crystal & space group & case & functional & volume [Å³/atom] & lab value \\
\hline
CoMgRhZr & P-42m, No. 111 & - & DFT (PBEsol) & 15.1 & - \\
AsC2Hf4S & P-6m2, No. 187 & +1% uniaxial strain along [0001] & PET-OMat-S (machine-learned potential) & 15.5 & - \\
ZnS & P3m1 & - & HISS & 19.6 & ZnS (4-layer polytype, P63mc): volume 19.81 Å³/atom (diffraction) \\
Ti2ZnN & P63/mmc & - & DFT (PBEsol) & 12.8 & - \\
NaLi2AcP2 & P-3m1 & - & hybrid DFT (HSE06) & 20.1 & - \\
AlIr4Pt8TaTi2 & Fmm2, No. 42 & - & DFT (PBEsol) & 14.6 & - \\
As5B6N & Pmm2, No. 25 & - & DFT (r2SCAN) & 12.3 & - \\
CHf2S MAX phase & - & -1% biaxial strain in the (0001) plane & DFT (PBEsol) & 14.3 & - \\